Calculated properties

[PET-MAD-S 1.6 (machine-learned potential)] hcp Ir (space group P63/mmc): lowest optical phonon frequency at Γ (imaginary shown as negative) = 100.9 1/cm
[PBEsol] MoNbSi6Ti (space group P2), (001)-plane biaxial strain: -1.2%: volume = 14 Å³/atom
[r2SCAN] half-Heusler HfPtSn: m_h* (harmonic average over directions) = 0.380 m0
[PBE] BiGa2LaO6 (space group P4/mmm) (remark: doubtful): m_h* (harmonic average over directions) = 1.311 m0
[PBE+D3(BJ)] PdS2 (space group Pbca), (001)-plane biaxial strain: -2.4%, cell clamped out of plane (remark: doubtful): near-Fermi-level density of states (DOS, window half-width ≈ 0.4 eV) = 0.168 states/eV per atom, strain energy = 17.32 meV/atom
[PBEsol] wurtzite GeC (space group P63mc), at 4.5 GPa: static ε_r = 11
[B3LYP] Al3As2Sb (space group I-4m2): theoretical minimum vertical band gap = 2.440 eV
[SevenNet-0 (machine-learned potential)] Mn5Pd3Pt2 (space group P2/m), (010)-plane biaxial strain: +3.6%, cell clamped out of plane: strain energy = 39.19 meV/atom, mean in-plane stress σ_∥ (positive = tensile) = 10.91 GPa
[PBE] AsCr11MnP6 (space group Pm): E_f = -0.3 eV per atom
[r2SCAN] H2MgO2, 2D sheet (remark: without LO-TO splitting): maximum zone-center phonon frequency (no LO-TO splitting) = 3921 1/cm
[PBE] bcc Fe (space group Im-3m), started as bcc: near-Fermi-level density of states (DOS, window half-width ≈ 0.2 eV) = 0.968 states/eV per atom, average Fermi velocity = 3.954 10⁵ m/s, spin polarization around the Fermi energy = 45.98 %, polycrystalline shear modulus in the Voigt-Reuss-Hill approximation = 82.76 GPa, Young's modulus (Voigt–Reuss–Hill average) = 216.5 GPa, largest local spin magnetic moment μ_spin = 2.191 μB; vs experimental value: shear modulus = 82 GPa (α, 293 K), Young's modulus = 200 GPa (bcc, 298 K), ordered moment = 2.18 μB (for Fe, net of 3d and 4s parts, neutron diffraction)
[optB88-vdW] GeSb2SeTe3, 2D sheet, both in-plane lattice constants changed by +4% (remark: doubtful): electron affinity = 4.8 eV
[WC] 2H-SZn, (0001)-plane biaxial strain: -2.4%, cell clamped out of plane: strain energy = 12.60 meV/atom, mean in-plane stress σ_∥ (positive = tensile) = -4.483 GPa
[PBE] Ru3IrCo3 (space group P3m1): volume = 13 Å³/atom
[GFN1-xTB (tight binding)] GeSiSn2 (space group P-4m2), (001)-plane biaxial strain: -0.5% (remark: without LO-TO splitting): maximum zone-center phonon frequency (no LO-TO splitting) = 340 1/cm
[revPBE+D3(BJ)] AgBa2Sb (space group Fm-3m): lowest optical phonon frequency at Γ (imaginary shown as negative) = 70.62 1/cm
[r2SCAN] MoS2, 2D sheet, +3% uniaxial strain along the shortest lattice vector: m_h* (harmonic average over directions) = 2.075 m0, strain energy = 9.621 meV/atom, σ_2D (uniaxial, tensile positive) = 3.497 N/m
[PBE+U] Au4Eu3Sn4 (space group I-43m): a-axis length = 8.582 Å
[MACE-MPA-0 (machine-learned potential)] H3O3Y (space group P63) (remark: doubtful): volume = 9 Å³/atom; vs experimental value: H3O3Y (P63/m): volume = 8.59 Å³/atom (diffraction)
[SevenNet-l3i5 (machine-learned potential)] Al2BaO6Ti (space group P4/mmm): elastic constant C11 = 262.0 GPa, elastic constant C12 = 177.3 GPa, elastic constant C13 = 102.6 GPa, elastic constant C33 = 349.3 GPa, elastic constant C44 = -168.2 GPa
[AM05] N2WZr (space group P4/mmm): volume = 11 Å³/atom
[PBEsol] CuNd2S4 (space group I4/mmm): volume = 20 Å³/atom
[SevenNet-0 (machine-learned potential)] Bi2O2Te (space group I4/mmm): E_f = -0.9 eV per atom
[SevenNet-l3i5 (machine-learned potential)] GeHfO4 (space group P-4m2) (remark: without LO-TO splitting): maximum zone-center phonon frequency (no LO-TO splitting) = 726 1/cm
[PBE] BaFe9Ge2 (space group I41/amd): net magnetization = 1.6 μ_B/atom
[LAK] Br6K2Sn (space group P4/mnc): E_f = -1.5 eV per atom; vs experimental value: Br6K2Sn (phase not stated): formation enthalpy = -1218 kJ/mol (298 K)
[HSE06] Ge2SbTe5Y (space group P3m1), same cell size and shape as ScGe2SbTe5: theoretical minimum vertical band gap = 0.682 eV
[PBEsol] α-O5V2: volume = 12 Å³/atom; vs experimental value: volume = 12.91 Å³/atom (diffraction)
[SevenNet-l3i5 (machine-learned potential)] α-AlC2Ti3: volume = 13 Å³/atom
[PBE+D3(BJ)-ATM] InN2Sc (space group P4/mmm), under uniaxial strain of +2% in the [001] direction: theoretical bandgap energy = 0.5 eV
[PBE] O2SeY2 (space group P-3m1), +2% strain along [0001], no Poisson relaxation: theoretical bandgap energy = 2.0 eV
[PBE+D3(BJ)] Mo3S8W (space group Pmm2), (010)-plane biaxial strain: +2%, cell clamped out of plane: m_h* (harmonic average over directions) = 0.631 m0, strain energy = 11.46 meV/atom, mean in-plane stress σ_∥ (positive = tensile) = 5.359 GPa